At the HSE06+BSE level, CsClF6 (space group R-3m) shows a binding energy of the lowest direct exciton of 2.969 eV, an energy of the lowest bright exciton of 2.455 eV and an onset of strong absorption (10 per μm) of 2.372 eV. According to DFT-r2SCAN, Hf6SnBi2 (space group P-62m) has a density of states within about 0.2 eV of the Fermi level of 0.361 states/eV per atom. At the AM05 level, Ca2MoO5 (space group I4mm) shows an electron effective mass of 3.92 electron masses. At the r2SCAN+rVV10 level, SnMoS2Se2 (space group Pm) shows a density of states within about 0.2 eV of the Fermi level of 0.293 states/eV per atom. According to PBEsol+U, BaTiO3 (space group P3m1) has a volume of 13.7 Å³ per atom. In experiments on BaTiO3 (R3m), the volume is 12.84 Å³/atom (diffraction). At the rVV10 level, FeV2TeSe5 (space group Cm) (on the lattice of FeV2TeS5) shows a magnetic moment of 0.21 μB per atom. According to mBEEF, MnSe (space group P63/mmc) (spins up-down-up-down) (remark: doubtful: it relaxed to a cell whose proportions differ from the given one's by over 8%) has a largest spin moment on one atom of 4.381 μB and an energy relative to the parallel start of -151.4 meV per Mn atom. According to DFT-r2SCAN, Rh2CoAl3 (space group P4/mmm) has a density of 7.584 g/cm³, a mean distance to the nearest neighbour of 2.522 Å, a lattice constant a of 2.943 Å, a lattice constant c of 8.738 Å and a mean distance from the Rh site to its 14 nearest neighbours of 2.729 Å. According to PET-OMat-S (machine-learned potential), Mg2ScCd (space group I4/mmm) has a volume of 22.1 Å³ per atom. At the DFT-r2SCAN level, BaNiCu2 (space group R3m) (-2% biaxial strain in the (0001) plane) shows a volume of 19.9 Å³ per atom. At the DFT-r2SCAN level, FeIrZn4 (space group C2/m) shows a magnetic moment of 0.00 μB per atom. At the DFT-r2SCAN level, NiAg6 (space group R-3m) shows a density of states within about 0.2 eV of the Fermi level of 0.363 states/eV per atom. At the DFT-PBEsol level, CoNiCu4Al4 (space group Cm) (-0.5% uniaxial strain along [001]) shows a calculated band gap of 0.00 eV. According to MS1, Ru2CoSn (space group F-43m) (on the lattice of Fe2CoSn) has a magnetic moment of 0.72 μB per atom. According to PET-MAD-S 1.6 (machine-learned potential), SiGe10C3 (space group Imm2) has a formation energy of 0.61 eV per atom. According to DFT-PBEsol, GaAl5As6 (space group Pmm2) (at 1 GPa) has a lowest optical phonon at the zone centre (negative if imaginary) of 60.15 cm⁻¹. According to DFT-r2SCAN, La2AgAuO4 (space group P-1) (-1% uniaxial strain along [010]) has an energy relative to the unstrained cell of 0.511 meV/atom and a uniaxial stress, positive in tension of -0.849 GPa. At the SevenNet-0+D3(BJ) (machine-learned potential) level, La2Y3ScSe9 (space group P3m1) shows a formation energy of -1.84 eV per atom. According to DFT-HSE06, Cu2InBi (space group P4mm) (on the lattice of Ni2InBi) has a calculated band gap of 0.00 eV. According to DFT-r2SCAN, Ba2SnO2Se2 (space group P21/m) has a formation energy of -2.05 eV per atom. At the DFT (LDA) level, CdHg2S3 (space group Cc) shows a volume of 24.4 Å³ per atom. At the DFT-PBEsol level, V2W3O12 (space group Pbcn) shows a bulk modulus of 64 GPa. At the DFT-r2SCAN level, V2ZrCo3 (space group P4/mmm) (remark: doubtful) shows a shear modulus (Hill average) of 77.09 GPa, a Young's modulus (Hill average) of 201.8 GPa, an elastic constant C11 of 255.7 GPa, an elastic constant C12 of 121.6 GPa, an elastic constant C13 of 138.6 GPa and an elastic constant C33 of 281.1 GPa. According to DFT (LDA), Ga2B4N5P (space group P3m1) (remark: doubtful) has a density of states within about 0.4 eV of the Fermi level of 0.220 states/eV per atom. According to MS2, TaIr7 (space group Fm-3m) (remark: doubtful: it includes the strain energy of another functional's geometry) has a formation energy of -0.29 eV per atom. At the BEEF-vdW level, Pb2OPo (space group P4/nmm) shows an electron effective mass of 0.42 electron masses. According to rev-vdW-DF2, Ti2PtS4Se2 (space group Cm) has a formation energy of -1.02 eV per atom. At the DFT (LDA) level, rock-salt BaO (+1.5% shear strain between [001] and [110]) (remark: doubtful) shows a hole mass (harmonic mean over directions) of 0.935 m_e. According to DFT-PBEsol, Hf4ZrRh (space group P4/mmm) (-0.5% uniaxial strain along [001]) has a volume of 20.0 Å³ per atom. At the PET-OMat-S (machine-learned potential) level, FeCo3Ag (space group Cmcm) shows a volume of 12.4 Å³ per atom. At the PET-OMat-S (machine-learned potential) level, CoAsS (space group P213) shows a volume of 14.5 Å³ per atom. Experimentally, CoAsS (Pca21) has a volume of 14.49 Å³/atom (diffraction). According to DFT (LDA), C20H10N2 (space group P-1) (at 6 GPa) has an electron effective mass of 1.83 electron masses.